Simulation summary

## LaY2O4I [P4/mmm]
LDA results
harmonic mean of the directional hole effective masses: 1.440 m_0

## orthorhombic B$_2$FeMn [Imm2]
HSE results
calculated band gap: 0.00 eV

## tetragonal Rh$_3$YZr$_2$ [P4/mmm]
SCAN results
remark: doubtful
near-Fermi-level density of states (DOS, window half-width ≈ 0.2 eV): 0.826 states/eV per atom

## 21R-CSi
r²SCAN+rVV10 results
cell volume per atom: 10.3 Å³ per atom
experiment: CSi (P3m1): volume 10.33 Å³/atom (diffraction)

## rhombohedral S$_2$W
PET-OMat-S+D3(BJ) (machine-learned potential) results
cell volume per atom: 17.6 Å³ per atom
experiment: volume 17.74 Å³/atom (diffraction)

## trigonal Cu$_2$GeTe$_3$ [P31m]
SOGGA results
ΔH$_f$: 0.02 eV per atom
experiment: Cu2GeTe3 (phase not stated): formation enthalpy -92 kJ/mol (298 K, EMF)

## monoclinic AlGaP$_2$ [P2/m]
r²SCAN results
ΔH$_f$: -0.39 eV per atom

## Mg4BiPN6 [Cm]
PET-OMat-S+D3(BJ) (machine-learned potential) results
cell volume per atom: 12.6 Å³ per atom

## In2BiO2 [Fmmm]
r²SCAN+rVV10 results
cell volume per atom: 18.7 Å³ per atom

## rhombohedral BaTiO3 [R3m]
GGA-PBEsol results
cell volume per atom: 12.7 Å³ per atom
experiment: volume 12.85 Å³/atom (diffraction)

## infinite-layer CaCuO$_2$
WC results
near-Fermi-level density of states (DOS, window half-width ≈ 0.2 eV): 0.177 states/eV per atom
⟨v$_F$⟩: 6.669 10⁵ m/s

## rhombohedral CNH$_6$F [R3m], (0001) biaxial strain, ε = +1%
HSE06+D3 results
remark: doubtful: two programs disagree under rVV10
c-axis length: 13.18 Å